Computed values

Q: What does r2SCAN meta-GGA give for La2CrO6 in C2/c?
A: The cell volume per atom is 14 Å3/atom.
As measured, La2CrO6 (C2/c) has a volume of 14.26 Å³/atom (diffraction).

Task: estimate the r2SCAN meta-GGA result for MnScTiO4 in Imma.
Answer: cell volume per atom 12 Å3/atom

Q: What does r2SCAN meta-GGA give for ZnBeSe2 in Pm?
A: The cell volume per atom is 20 Å3/atom.

Q: What does r2SCAN meta-GGA give for Zr2VMnGe2 in P-4m2?
A: The cell volume per atom is 17 Å3/atom.

Q: What does r2SCAN meta-GGA give for LiNi5Sn3 in P63/mcm?
A: The cell volume per atom is 14 Å3/atom.

Q: What does r2SCAN+rVV10 give for Cs3Sc6S10 in Pm?
A: The cell volume per atom is 25 Å3/atom.

Task: estimate the r2SCAN+rVV10 result for K6Ba6In5AlP12 in P2/c.
Answer: cell volume per atom 30 Å3/atom

Q: What does r2SCAN+rVV10 give for Ba20OTe19 in P-1?
A: The cell volume per atom is 43 Å3/atom.

Q: What does optB86b-vdW give for CsLiO in R-3m?
A: The cell volume per atom is 20 Å3/atom.

Q: What does r2SCAN meta-GGA give for GeSi3 in P-3m1?
A: The cell volume per atom is 21 Å3/atom.

Task: estimate the r2SCAN+rVV10 result for Pb2MgWO6 in Pnma.
Answer: cell volume per atom 13 Å3/atom
In the lab, it shows a volume of 12.88 Å³/atom (diffraction).

Task: estimate the r2SCAN meta-GGA result for ThGa2Si2 in P63/mmc.
Answer: cell volume per atom 22 Å3/atom

Task: estimate the r2SCANh result for Sc2HfPb2N2 in P-3m1.
Answer: cell volume per atom 18 Å3/atom

Q: What does r2SCAN+rVV10 give for Sn3As2Te2S4 in R-3m?
A: The cell volume per atom is 25 Å3/atom.

Q: What does DFT (PBEsol) give for ThSiS4 in I-42d?
A: The cell volume per atom is 23 Å3/atom.

Task: estimate the r2SCAN meta-GGA result for Hf3WC4 in Cmmm.
Answer: cell volume per atom 12 Å3/atom

Q: What does r2SCAN+U give for MgNiCrO4 in P4122?
A: The cell volume per atom is 10 Å3/atom.

Q: What does r2SCAN meta-GGA give for Ni3InN in Cmcm?
A: The cell volume per atom is 12 Å3/atom.

Task: estimate the DFT-LDA result for Mo5N6 in P63/mcm.
Answer: cell volume per atom 10 Å3/atom

Task: estimate the r2SCAN meta-GGA result for CsBi6Hf15N12 in P-31m.
Answer: cell volume per atom 18 Å3/atom

Q: What does r2SCAN meta-GGA give for Ba2Ca2Ni13 in R-3m?
A: The cell volume per atom is 20 Å3/atom.

Task: estimate the HSE06 hybrid DFT result for Ca3SnTe4 in Cmmm.
Answer: cell volume per atom 33 Å3/atom

Task: estimate the HSE06 hybrid DFT result for MgBe3O4 in Pmn21.
Answer: cell volume per atom 8 Å3/atom

Q: What does r2SCAN-L give for Mg4Ta6Mo6Ag2C9 in C2/m?
A: The cell volume per atom is 14 Å3/atom.

Q: What does r2SCAN meta-GGA give for Zr5CuCd4 in P4/n?
A: The cell volume per atom is 21 Å3/atom.

Q: What does r2SCAN meta-GGA give for KZr3O2N2 in P63/mmc?
A: The cell volume per atom is 13 Å3/atom.

Q: What does r2SCAN meta-GGA give for CoNi3As4 in Pmma?
A: The cell volume per atom is 14 Å3/atom.

Task: estimate the r2SCAN meta-GGA result for LaNi2Ir3 in Cm.
Answer: cell volume per atom 17 Å3/atom

Q: What does OFR2 give for RuPt in R-3m?
A: The cell volume per atom is 14 Å3/atom.

Q: What does r2SCAN+rVV10 give for MgPdTe in F-43m?
A: The cell volume per atom is 21 Å3/atom.

Q: What does HSEsol give for Zn30OTe24S5 in P1?
A: The cell volume per atom is 26 Å3/atom.

Q: What does r2SCAN meta-GGA give for Ca3Y2Si3O12 in I41/acd?
A: The cell volume per atom is 12 Å3/atom.